First-principles data

Sr2ScTaO6 (P4/mmm)
functional: GGA-PBEsol
E<sub>form</sub>: -3.24 eV per atom

Ag<sub>3</sub>AsSe<sub>3</sub> (R3c), (0001) plane strained biaxially by +2.25%
functional: mBJ
theoretical E<sub>g</sub>: 0.99 eV

Mg<sub>8</sub>Mn<sub>2</sub>Zn<sub>3</sub>C<sub>4</sub> (magnesium manganese zinc carbide) (Cmmm)
functional: GGA-PBE
net magnetization: 0.25 μB/atom

Zn<sub>4</sub>S<sub>3</sub>Te (Cm), (001) plane strained biaxially by -3%
functional: SevenNet-0 (machine-learned potential)
E(ε) − E(0): 10.88 meV per atom
average in-plane stress (σ<sub>xx</sub> + σ<sub>yy</sub>)/2 (tensile > 0): -2.629 GPa

WMoS<sub>2</sub>Se<sub>2</sub> (P-6m2)
functional: PBE+D3(BJ)
E<sub>form</sub>: -0.78 eV per atom

Hf<sub>2</sub>Ru<sub>2</sub>AsP (P-6)
functional: GGA-PBE
remark: doubtful: it includes the strain energy of another functional's geometry
E<sub>form</sub>: -0.84 eV per atom

Mg<sub>4</sub>SSe<sub>3</sub> (Pm), -2.4% uniaxial deformation along [001]
functional: SevenNet-0 (machine-learned potential)
E(ε) − E(0): 2.283 meV per atom
uniaxial stress σ (positive in tension): -1.143 GPa

MgZn<sub>2</sub>O<sub>3</sub> (magnesium zinc oxide) (Cm), +1.6% uniaxial deformation along [100]
functional: GGA-PBE
theoretical E<sub>g</sub>: 1.48 eV
measured: MgZn2O3 (alloy, P63mc): band gap = 3.99 eV (film, optical transmission)

AgNbO3 (Cmcm), +1% uniaxial strain along [001]
functional: GGA-PBEsol
E(ε) − E(0): 1.009 meV per atom
uniaxial stress σ (positive in tension): 3.061 GPa

beta-InSe (P63/mmc), -4.5% biaxial strain in the (0001) plane
functional: DFT-LDA
softest optical mode frequency at q = 0 (negative if unstable): 16.70 cm^-1

MgZn<sub>4</sub>O<sub>5</sub> (magnesium zinc oxide) (I-4m2)
functional: GGA-PBE
remark: doubtful: it includes the strain energy of another functional's geometry
E<sub>form</sub>: -1.61 eV per atom

alpha-elemental iron
functional: DFT-LDA
atomic volume: 10.5 Å^3/atom
measured: volume = 11.77 Å³/atom (300 K, diffraction)